First-principles data

Compound, Space group, System, experiment, Theory, Remark, Result
lead tin sulfide (Pb₄Sn₃S₇), R3m, -, -, SevenNet-0 (machine-learned potential), -, volume 26.2 Å3/atom
Ti-Pd compound TiPd₂, I4/mmm, "under uniaxial strain of +3% in the [100] direction, other dimensions fixed", -, WC, -, density of states within about 0.2 eV of the Fermi energy 0.705 states/eV per atom; average vF 3.207 10⁵ m/s
ordered WS₀.₇₅Se₁.₂₅, Pm, "(001) biaxial strain, ε = -0.8%", -, r2SCAN+D3(BJ), -, volume 19.3 Å3/atom
Co-Ag-Ni compound Co₂AgNi₅, P2, "(001) biaxial strain, ε = +1.5%", -, r²SCAN, -, calculated VBM–CBM gap 0.00 eV
Rh-Co-Ni compound RhCo₃Ni₂, Amm2, "(001) biaxial strain, ε = -1.2%", -, PBEsol, -, calculated VBM–CBM gap 0.00 eV
nickel nitride (Ni₈N), Fm3̄m, -, -, PBEsol, -, total magnetic moment per atom 0.25 μB/atom
calcium silver sulfide (CaAg₂S₂), P3̄m1, pressure: 10 GPa, -, WC+SOC, -, calculated VBM–CBM gap 0.84 eV
hexagonal La2O3, P-3m1, -, "band gap 5.4 eV (single crystal, optical absorption edge)", HSE06, -, calculated VBM–CBM gap 5.28 eV
Sr₄N₂FBr, R3̄m, -, -, PBEsol, -, formation energy -1.68 eV atom⁻¹
iron nickel germanide (Fe₅Ni₆Ge), Immm, -, -, PBEsol+DMFT, -, largest paramagnetic-state d-shell local moment at long times 2.255 μB; largest instantaneous d-electron local moment 2.599 μB
Mo₂W₂S₅Te₃, P3m1, -, -, HSE06, -, calculated minimum vertical band gap 0.879 eV
Nb-W-Mo compound NbW₃Mo, Fmm2, pressure: 2 GPa, -, r²SCAN, -, a-axis lattice constant 3.177 angstrom; b 4.498 angstrom; lattice parameter c 22.58 angstrom; D_calc 15.24 g/cc; average nearest-neighbor distance 2.730 angstrom; shortest bond length from Mo to its first coordination sphere 2.720 angstrom
lanthanum titanium oxide (LaTiO₃), P6₃/mmc, -, -, PBEsol, -, reflectivity at 589 nm 3.914 %; refractive index at 589 nm 1.363; imaginary part of the refractive index at 589 nm 0.301; refractive index at 193 nm 2.108; imaginary part of the refractive index at 193 nm 1.431
CeNF, R3̄m, at the lattice parameters of ThNF, -, HSE06, -, elastic stiffness coefficient c13 20.72 GPa; elastic stiffness coefficient c33 7.14 GPa; elastic stiffness coefficient c44 53.82 GPa; isotropic Poisson ratio (VRH) 0.114; polycrystalline P-wave velocity 2.936 km/s; polycrystalline transverse sound velocity 1.938 km/s
Ag-In-Sn compound AgIn₆Sn, P4/mmm, -, -, PET-MAD-S 1.6 (machine-learned potential), doubtful: it relaxed to a cell whose proportions differ from the given one's by over 8%, volume 24.6 Å3/atom
Co-Ti-Cu compound CoTi₂Cu₂, P3̄m1, -, -, MACE-MPA-0 (machine-learned potential), -, volume 13.5 Å3/atom
C6H2B2Cl2S4, P-1, -, -, r2SCAN+D4, -, formation energy -0.31 eV atom⁻¹
InBPAs, Pmn2₁, -, -, SCAN, -, formation energy -0.07 eV atom⁻¹
CsNaMnH6, F-43m, -, -, WC, -, lowest zone-center optical phonon frequency (negative if imaginary) -320.6 cm⁻¹
Co-Cu-Ti compound Co₅CuTi₆, Cmmm, "(100) biaxial strain, ε = +1%", -, r²SCAN, doubtful, volume 13.7 Å3/atom
Cs2Ca2H2Cl3F, Fmmm, -, -, HSE06, -, calculated VBM–CBM gap 4.62 eV
Fe-Co-Pd-Ni compound Fe₃Co₃PdNi₅, Pmm2, -, -, PBEsol, -, a-axis lattice constant 3.532 angstrom; b 3.567 angstrom; lattice parameter c 10.54 angstrom; D_calc 9.304 g/cc; average nearest-neighbor distance 2.465 angstrom; shortest bond length from Co to its first coordination sphere 2.447 angstrom
Ti-Fe-Ir-Pt compound Ti₈Fe₆IrPt, I4/mmm, -, -, r2SCAN+rVV10, -, volume 13.2 Å3/atom
magnesium cadmium sulfide (MgCd₅S₆), C222, -, -, r²SCAN, -, polycrystalline transverse sound velocity 2.018 km/s; Debye characteristic temperature from elastic data 231.8 K